RbHClF [Ima2] | DFT (r2SCAN) | mh* (∥ c): 2.3 m0 | b-axis hole mass mh,b: 4.5 m0
FePd3 [Imm2] | DFT (r2SCAN) | bulk modulus B0: 176 GPa; vs measured: FePd3 (atomically ordered cubic (Cu3Au type), Pm-3m): bulk modulus 188 GPa (single crystal, high-pressure single-crystal neutron diffraction)